formula & space group & system & theory & remark & result & measured \\
\hline
trigonal ordered Ge$_{0.125}$Si$_{0.875}$C & P3m1, #156 & shear strain of +1.5% between the [1$\bar{1}$00] and [0001] directions & HSE06@PBE & - & calculated bandgap 2.87 eV & - \\
trigonal Mg$_{3}$P$_{2}$ & P$\bar{3}$m1, #164 & under biaxial strain of -0.5% in the (0001) plane & GGA-PBEsol & without LO-TO splitting & ω$_{max}$(Γ) 344 cm⁻¹ & - \\
hcp Ti & - & under biaxial strain of -0.5% in the (0001) plane & GGA-PBE & - & calculated bandgap 0.00 eV & unstrained Ti (P63/mmc): band gap 0 eV (a metal, no gap) \\
orthorhombic MgGdSn & Pnma, #62 & - & PBE+U & - & E$_{f}$ -0.56 eV per atom & - \\
TiAu & Pm-3m & on the lattice of TiPt & GGA-PBEsol & without LO-TO splitting & ω$_{max}$(Γ) 182 cm⁻¹ & - \\
hexagonal Li$_{2}$Ti$_{3}$VO$_{8}$ & P6$_{3}$mc, #186 & - & PBE+U & - & total magnetic moment per atom 0.00 μ_B/atom & - \\
L10 NiFe & P4/mmm & - & GGA-PBEsol & - & crystallographic density D$_{x}$ 8.799 g/cm³; average nearest-neighbor distance 2.479 Å; unit-cell parameter a 2.479 Å; unit cell dimension c 3.517 Å; avg. NN distance at the Fe site (12 neighbors) 2.482 Å & a = 2.533, c = 3.582 Å (tetrataenite, tetraauricupride type, primitive tetragonal cell, Z=1); NiFe (tetrataenite, P4/mmm): density 8.275 g/cm³ (calculated from cell) \\
zinc-blende BP & F$\bar{4}$3m, #216 & under biaxial strain of +0.8% in the (001) plane & WC & - & volume per atom 11.9 Å3/atom & unstrained BP (F-43m): volume 11.77 Å³/atom (diffraction) \\